[PBEsol] GaZn₂Au₈ in #12: ΔEf = -0.14 eV atom⁻¹
[HISS+SOC] Ga₂Ir₄Ca₄SiGe in #107: computed Eg = 0.00 eV
[r2SCAN] Zn₂PbTl₂S₄ in #12: mh* (harmonic average over directions) = 0.685 m_e
[r2SCAN] Pt₂VTa₅ in #115, AFM stacking of FM (001) layers: D(E) averaged from about 0.4 eV below to about 0.4 eV above EF = 0.895 states/eV per atom, largest single-site spin moment (m_max) = 1.066 μ_B
[rev-vdW-DF2] Y2Pt3PdGa2 in P3m1: computed Eg = 0.00 eV
[PBEsol] TlSbSeTe in #160: ΔEf = -0.27 eV atom⁻¹
[r2SCAN] TaLiS₃ in #62, +1% (010) biaxial strain: mh* (harmonic average over directions) = 1.036 m_e
[non-SCC DFTB (tight binding)] SiO₂ in #141, [100] axis strained by +1%, remaining dimensions unchanged: strain energy = 0.915 meV/atom, applied uniaxial stress (σ > 0 for tension) = 1.541 GPa
[r2SCAN] Ir₂Mo₅Nb in #115: ΔEf = -0.17 eV atom⁻¹
[PBEsol+DMFT] Zn₂Mn₂N in #123: largest paramagnetic-state d-shell local moment at long times = 3.450 μ_B, maximum equal-time d-shell moment = 3.570 μ_B
[PET-OMat-S (machine-learned potential)] Ca₄SbAsBr₂ in #119: elastic modulus C44 = 15.80 GPa, Poisson's ratio (Voigt–Reuss–Hill average) = 0.231, isotropic aggregate VP = 3.719 km s⁻¹, transverse acoustic velocity vT in polycrystalline form = 2.199 km s⁻¹, Debye temperature derived from elastic moduli = 232.1 K
[HSE06+D3] SO₂ in #41, under 1 GPa: atomic volume = 17.1 Å³/atom; vs experimental value: SO2 (Aea2) at ambient pressure: volume = 18.45 Å³/atom (143 K, diffraction)